Pu3Ga (Pm-3m): theory against experiment

### Density
| source | value | notes |
|---|---|---|
| r2SCAN | 13.56 g/cm³ | calculated |
| expt. | 14.29 g/cm³ | β (high temperature), partially ordered AuCu3 type, X-ray |

### Formation energy
| source | value | notes |
|---|---|---|
| r2SCAN | -0.416 eV/atom | calculated |
| expt. | -158.2 kJ/mol, or -0.4098 eV/atom | formation enthalpy, solution calorimetry |